Computed values

* BaYLiSSe2 (space group Cmcm): SevenNet-l3i5+D3(BJ) (machine-learned potential) lowest optical phonon at the zone centre (negative if imaginary) 58.17 cm⁻¹
* Ga7P2N2Sb3 (space group R3m): DFT (PBEsol) energy of formation 0.0 eV per atom
* C8H6N2O2S4 (space group P-1): r2SCAN+D3(BJ) volume 12 Å³ per atom [experiment: volume = 12.81 Å³/atom (298 K, diffraction)]
* intermetallic MnCo2Al5 (space group I4/mmm): DFT-LDA net moment 0.2 μB per atom
* MgSc3Cu2 (space group P4/mmm): DFT (PBEsol) density of states within about 0.2 eV of the Fermi level 0.750 states/eV per atom
* Co4PtSi5 (cobalt platinum silicide) (space group P4/m): HSE06 hybrid DFT (remark: doubtful) volume 11 Å³ per atom
* Ti3Pt2Ni (space group P21/m): DFT (PBEsol) mean distance from the Ti site to its first shell of neighbours 2.802 Å
* C24H16S2 (space group P2_1/c), P = 1.5 GPa: r2SCAN+D3(BJ)-ATM volume 9 Å³ per atom [experiment: C24H16S2 (P21/c) at ambient pressure: volume = 10.14 Å³/atom (293 K, diffraction)]
* intermetallic PdAuCu3 (space group C2/c), applied [010]–[100] shear of +4.5%: r2SCAN meta-GGA mean distance to the nearest neighbour 2.554 Å, shortest distance from Cu to its first shell of neighbours 2.491 Å, longest distance from Cu to its first shell of neighbours 2.819 Å
* Ti2Co3Al (space group P4/mmm), -0.75% biaxial strain in the (001) plane: DFT (PBEsol) calculated band gap 0.0 eV
* RbKSrCr2O8 (space group R3m): DFT (PBEsol) mean electron mass 2.70 electron masses
* perovskite SrBiO3, -1.5% isotropic strain within the (010) plane: DFT (PBEsol) mean electron mass 0.38 electron masses
* tetragonal CHN (space group I4mm), at 4 GPa: optB86b-vdW mean electron mass 1.09 electron masses
* K2SnAs2 (potassium tin arsenide) (space group Ibam), -1.6% uniaxial deformation along [010]: DFT (PBEsol) volume 33 Å³ per atom
* Na2ZnSiS4 (space group Pc), cell parameters taken from Ag2ZnSiS4: N12 (remark: doubtful) hole mass (harmonic mean over directions) 3.096 m_e
* In4AlAsSb4 (space group R3m): r2SCAN meta-GGA density 5.333 g/cm³, mean distance to the nearest neighbour 2.718 Å, lattice constant a 4.521 Å, lattice constant c 55.32 Å, mean distance from the As site to its first shell of neighbours 2.460 Å